Computed values

crystal & space group & case & functional & remark & result & experiment \\
\hline
GaAl$_2$P$_3$ & P3m1 & -1.6% biaxial strain in the (0001) plane & GFN1-xTB (tight binding) & - & volume 21 Å³/atom & - \\
hafnium silicate (HfSiO$_4$) & I$\bar{4}$m2 & - & DFT (PBEsol) & doubtful & electron effective mass 1.66 m_e & - \\
Pt$_4$GeSi & P$\bar{6}$m2 & - & r²SCAN+rVV10 & - & density of states within about 0.2 eV of the Fermi level 0.400 states/eV per atom & - \\
Ti$_2$CN & Cm & - & rSCAN & - & density of states within about 0.4 eV of the Fermi level 0.293 states/eV per atom & - \\
cubic perovskite calcium titanate & - & - & GW (G0W0@LDA) & - & theoretical band gap 3.4 eV & CaTiO3 (Pnma): band gap 3.4 eV \\
In2Ga3P5 & C2 & on the lattice of In2Ga3As5 & PBE+D3 & doubtful: the gap is so narrow that the bands may be inverted & electron effective mass 0.02 m_e & - \\
Sb2Te3 & R-3m & - & SevenNet-0+D3(BJ) (machine-learned potential) & - & elastic constant C44 14.15 GPa; Poisson's ratio (Hill average) 0.371 & - \\
HfCo$_2$PdSi$_4$ & Pm & - & DFT (PBEsol) & - & density of states within about 0.2 eV of the Fermi level 0.453 states/eV per atom & - \\
rubidium tantalate (RbTaO$_3$) & Pm$\bar{3}$m & - & r²SCAN+D3(BJ)-ATM & - & volume 13 Å³/atom & RbTaO3 (C2/m): volume 16.53 Å³/atom (diffraction) \\
β-zinc pyrovanadate & C2/m & - & DFT-LDA & doubtful: it relaxed to a cell whose proportions differ from the given one's by over 8% & volume 12 Å³/atom & volume 12.71 Å³/atom (diffraction) \\
SrPbGeO4 & P212121 & +2.25% biaxial strain in the (010) plane & DFT (PBE) & doubtful & electron effective mass 0.92 m_e & - \\
Nb$_3$Co$_3$SnGeSi$_2$ & Pm & -1% uniaxial strain along [100] & DFT (r2SCAN) & - & longest distance from Co to its first shell of neighbours 2.605 Å; mean transverse strain 0.371 % & - \\
ZrReS$_3$Te & P3m1 & -1.2% biaxial strain in the (0001) plane & PBE+D3(BJ) & - & strain normal to the (0001) plane 0.424 % & - \\
Co4AgCu3 & I4/mmm & - & SevenNet-l3i5 (machine-learned potential) & - & shear modulus (Hill average) 56.72 GPa; Young's modulus (Hill average) 153.9 GPa; elastic constant C11 207.0 GPa; elastic constant C12 177.5 GPa; elastic constant C13 149.9 GPa; elastic constant C33 244.8 GPa & - \\
NbSiCSn & R3m & at 3 GPa & WC & - & volume 17 Å³/atom & - \\
NaLaVO4 & I4mm & - & PET-OMat-S (machine-learned potential) & without LO-TO splitting & highest zone-center phonon 685 cm-1 & - \\